First-principles data

Task: estimate the MACE-MPA-0+D3(BJ) (machine-learned potential) result for AlB3N4 in Pmm2 (pressurized to 4.5 GPa).
Answer: cell volume per atom 9 Å³ per atom

Q: What does PBEsol give for ordered PdGe0.5Si0.5 in P4mm?
A: The cell volume per atom is 15 Å³ per atom.

Task: estimate the PBEsol result for CuZn2O3 in P3m1.
Answer: cell volume per atom 12 Å³ per atom

Task: estimate the PBEsol result for Ag6CS in P-6m2.
Answer: cell volume per atom 16 Å³ per atom

Task: estimate the PET-OMat-S (machine-learned potential) result for Ru11Rh in Amm2 ((010) plane strained biaxially by +2.4%).
Answer: cell volume per atom 14 Å³ per atom

Task: estimate the PET-OMat-S (machine-learned potential) result for ordered AlAs0.5Sb0.5 in R3m.
Answer: cell volume per atom 27 Å³ per atom

Task: estimate the PBEsol result for InTiO3 in Pm-3m.
Answer: cell volume per atom 12 Å³ per atom

Q: What does rigid-ion Morse (force field) give for CoNiO2 in P2/m ((010) plane strained biaxially by -2%)?
A: The cell volume per atom is 9 Å³ per atom.

Task: estimate the PBEsol result for Ta2TiVC4 in P2/m ((001) plane strained biaxially by +2%).
Answer: cell volume per atom 10 Å³ per atom

Q: What does PBEsol give for HfTa2Mo3C6 in Pm?
A: The cell volume per atom is 11 Å³ per atom.

Task: estimate the PBE result for CrNi3 in R-3m.
Answer: cell volume per atom 11 Å³ per atom

Q: What does SevenNet-0 (machine-learned potential) give for Li4Pd3AuPb4 in C222?
A: The cell volume per atom is 22 Å³ per atom.

Q: What does rev-vdW-DF2 give for SrPbBr4 in P4/nmm?
A: The cell volume per atom is 32 Å³ per atom.

Task: estimate the PBE result for Au3CuSn4 in P2/m (-1.6% biaxial strain in the (010) plane).
Answer: cell volume per atom 22 Å³ per atom

Task: estimate the PBE+D3 result for sinoite (disilicon dinitride oxide).
Answer: cell volume per atom 12 Å³ per atom
Experiment gives it a volume of 11.81 Å³/atom (diffraction).

Q: What does MACE-MPA-0+D3(BJ) (machine-learned potential) give for lithium chloride in P63mc?
A: The cell volume per atom is 20 Å³ per atom.
When LiCl (Fm-3m) is measured, the volume is 17.00 Å³/atom (diffraction).